Calculations on MoSiC2 (space group P-4m2) with DFT (PBEsol) yield a compression modulus of 217 GPa. Calculations on ZnTe (zinc telluride) with DFT (PBEsol) yield a compression modulus of 51 GPa. Experimentally, it has a bulk modulus of 51 GPa (zincblende). With DFT (PBEsol), we obtain for PbCd₃F₈ (space group Pm3̄m) a compression modulus of 100 GPa. With DFT (PBE), we obtain for B1 scandium arsenide a compression modulus of 86 GPa. Calculations on rock-salt SrTe (space group Fm-3m) (at 0.5 GPa) with DFT (PBEsol) yield a compression modulus of 38 GPa. Measurements on SrTe (Fm-3m) find a bulk modulus of 40 GPa (powder, high-pressure X-ray diffraction). With DFT (PBEsol), we obtain for ordered Ge₀.₅Si₀.₅O₂ (space group Cmmm) a compression modulus of 263 GPa. Calculations on AlBAs₂ (space group P4̄m2) ((001) biaxial strain, ε = -1%) with DFT (PBEsol) yield a compression modulus of 101 GPa. With DFT (PBEsol), we obtain for B1 lithium chloride a compression modulus of 35 GPa. Experimentally, LiCl (Fm-3m) has a bulk modulus of 29.8 GPa. With DFT (PBEsol), we obtain for Pd₂LaGe₂ (space group I4/mmm) a compression modulus of 119 GPa. With DFT (PBEsol), we obtain for body-centered cubic metallic lithium a compression modulus of 14 GPa. When it is measured, the bulk modulus is 11.6 GPa (300 K). With DFT (PBEsol), we obtain for Os (space group P63/mmc) (at 1.5 GPa) a compression modulus of 442 GPa. Experiment gives Os (P63/mmc) at ambient pressure a bulk modulus of 373 GPa (polycrystal, 298 K). Calculations on Al₂RhTi (space group P4/mmm) with MACE-MPA-0 (machine-learned potential) yield a compression modulus of 156 GPa.